ordered HgS0.875Se0.125 (P3m1) by MACE-MPA-0 (machine-learned potential) → cell volume per atom 28 Å³ per atom
AuAg9InGe (Pm) by PBEsol → cell volume per atom 17 Å³ per atom
ScInAlN3 (P3m1), +0.5% biaxial strain in the (0001) plane by PBEsol → cell volume per atom 11 Å³ per atom
NaCuSe (P4/nmm), +2.4% axial strain in the [110] direction by PET-MAD-S 1.6 (machine-learned potential) → cell volume per atom 19 Å³ per atom; vs measured: unstrained NaCuSe (P4/nmm): volume 19.11 Å³/atom (diffraction)
beta-tridymite SiO2 (P63/mmc), +1.2% biaxial strain in the (0001) plane by PBEsol → cell volume per atom 17 Å³ per atom; vs measured: unstrained SiO2 (P63/mmc): volume 15.23 Å³/atom (diffraction)
LuYSc2O6 (R32) by SevenNet-l3i5+D3(BJ) (machine-learned potential) → cell volume per atom 12 Å³ per atom
Si6C5Ge (Pmm2) by PBEsol → cell volume per atom 12 Å³ per atom
Ta4CrC5 (R-3m) by PBEsol → cell volume per atom 10 Å³ per atom